Benchmark for CeZnPO (R-3m)

### Lattice constant c
| source | value | notes |
|---|---|---|
| measured | 31.21 Å | - |
| GGA-PBEsol | 30.45 Å | calculated |

### Lattice constant a
| source | value | notes |
|---|---|---|
| measured | 4.012 Å | - |
| GGA-PBEsol | 3.931 Å | calculated |